- AuCu3-type YSn3 in Pm-3m: r²SCAN ΔH_f -0.41 eV atom⁻¹ [measured: formation enthalpy = -209.2 kJ/mol (calorimetry)]
- SnGeTe3Se, sheet: PBEsol ΔH_f 0.00 eV atom⁻¹
- Al4Sb3As in P-43m: LDA ΔH_f -0.25 eV atom⁻¹
- Rb4ClF3 in Pm-3m: SevenNet-0 (machine-learned potential) ΔH_f -2.42 eV atom⁻¹
- intermetallic YV6Sn6 in P6/mmm: PBEsol (remark: doubtful: it includes the strain energy of another functional's geometry) ΔH_f -0.30 eV atom⁻¹
- orthorhombic CsAgCl2: PBE+D4 (remark: doubtful: it includes the strain energy of another functional's geometry) ΔH_f -1.29 eV atom⁻¹
- Pt4SiGe3 in Pm: PBE ΔH_f -0.51 eV atom⁻¹
- GeSi2N4 in I-42d: LDA ΔH_f -1.09 eV atom⁻¹